First-principles data

Calculations on FeCoV (P4/nmm) with LDA yield a volume of 10.9 Å³ per atom.
Calculations on CsAg2CdF5 (Immm) with PBEsol yield an E<sub>f</sub> of -1.68 eV atom⁻¹.
Calculations on B<sub>6</sub>Sb (R-3m) (on the lattice of B6As) with PBEsol yield a static ε<sub>r</sub> of 9.3.
Calculations on MnSiN2 (P63/mmc) with MS2 (remark: not the ground state) yield an electronic DOS in a window of about ±0.2 eV centered on the Fermi energy of 0.093 states/eV per atom, a spin polarization around the Fermi energy of 81.08 % and a maximum spin magnetic moment on a single atom of 2.693 μB.
Calculations on Sc2Au2Zn3 (C2/m) with PBEsol yield a volume of 17.2 Å³ per atom.
Calculations on Hg₂Zn₆SeSTe₆ (Cm) with HSE06 yield a volume of 28.6 Å³ per atom.
Calculations on RbBiSTe (R3m) with SevenNet-0 (machine-learned potential) yield a Hill-averaged shear modulus G<sub>H</sub> of 10.42 GPa, a Hill-averaged Young's modulus of 27.70 GPa, an elastic modulus C<sub>11</sub> of 40.90 GPa, an elastic modulus C<sub>12</sub> of 22.16 GPa, an elastic modulus C<sub>13</sub> of 19.03 GPa and an elastic modulus C<sub>33</sub> of 40.94 GPa.
With LDA, we obtain for Ir<sub>5</sub>Rh<sub>3</sub> (I-4m2) an electronic DOS in a window of about ±0.2 eV centered on the Fermi energy of 1.064 states/eV per atom.
With SG4, we obtain for Al<sub>7</sub>N<sub>2</sub>P<sub>5</sub> (I-4m2) a volume of 16.8 Å³ per atom.
With HSE06, we obtain for 3R-CuScO<sub>2</sub> (+3% biaxial strain in the (0001) plane) a calculated lowest direct band-gap energy E<sub>dir</sub> of 3.704 eV, a strain energy E<sub>s</sub> of 15.82 meV/atom and a mean in-plane stress (negative in compression) of 6.714 GPa. In the lab, unstrained CuScO2 (3-layer polytype, R-3m) shows an optical gap of 3.88 eV (powder, UV-vis absorption spectra).
Calculations on Hg2PbBi5 (Cm) (+2.4% biaxial strain in the (010) plane) with PBEsol yield an electronic DOS in a window of about ±0.2 eV centered on the Fermi energy of 0.477 states/eV per atom, a strain energy E<sub>s</sub> of 2.814 meV/atom and a mean in-plane stress (negative in compression) of 0.666 GPa.
With vdW-DF3-opt2, we obtain for Al<sub>6</sub>Si<sub>5</sub> (R-3c) (at 20 GPa) (remark: doubtful: the gap is so narrow that the bands may be inverted) a CBM effective mass of 0.21 m_e.
With HSE06+D3(BJ), we obtain for C<sub>26</sub>H<sub>26</sub>Br<sub>2</sub>N<sub>2</sub>Se<sub>3</sub> (P-1) (remark: doubtful: the cell isn't fully relaxed) a calculated E<sub>gap</sub> of 1.56 eV.
With DD-r²SCANH, we obtain for V<sub>2</sub>CaO<sub>6</sub> (C2/m) a calculated E<sub>gap</sub> of 5.44 eV.
Calculations on C<sub>4</sub>Cl<sub>3</sub>CoO<sub>4</sub>Ge (R3) with rev-vdW-DF2 yield a CBM effective mass of 2.46 m_e.
Calculations on Bi<sub>2</sub>RuLiO<sub>6</sub> (R3) with r2SCAN (remark: not the ground state) yield a net spin moment of 0.30 μB/atom.